First-principles data

crystal & space group & system & method & atomic volume [Å3/atom] & experiment \\
\hline
antiperovskite ZnCNi$_3$ & - & - & PBEsol & 10.3 & - \\
In$_2$Al$_3$NP$_4$ & R3m & at 4 gigapascals & SevenNet-0 (machine-learned potential) & 19.5 & - \\
GeSc$_2$SeTe$_3$ & Imm2 & - & PET-OMat-S (machine-learned potential) & 28.5 & - \\
Hf$_4$CNS$_2$ & P-31m & - & MACE-MPA-0 (machine-learned potential) & 14.7 & - \\
ordered W$_{0.25}$Mo$_{0.75}$N & P-3m1 & - & PBE & 10.1 & - \\
LaSbTe & P4/nmm & -1.6% biaxial strain parallel to (110) & PET-OMat-S (machine-learned potential) & 30.6 & - \\
ordered Ta$_{0.5}$Nb$_{0.5}$N & Pmm2 & at 3 gigapascals & PBE & 10.8 & - \\
MnRh intermetallic & Pm-3m & -2% biaxial strain parallel to (001) & revPBE & 14.1 & unstrained MnRh (Pm-3m): volume 14.20 Å³/atom (diffraction) \\
cadmium zinc oxide Cd$_5$ZnO$_6$ & P-6m2 & - & r²SCAN & 14.9 & - \\
W2MoN3 & R32 & R32 order with 67% unlike pairs & MACE-MPA-0 (machine-learned potential) & 9.8 & - \\
InScB$_2$S$_6$ & R-3 & - & r²SCAN & 19.4 & - \\
HgGeSe$_2$ & Pmn2$_1$ & -2.4% biaxial strain parallel to (001) & PBEsol & 22.8 & - \\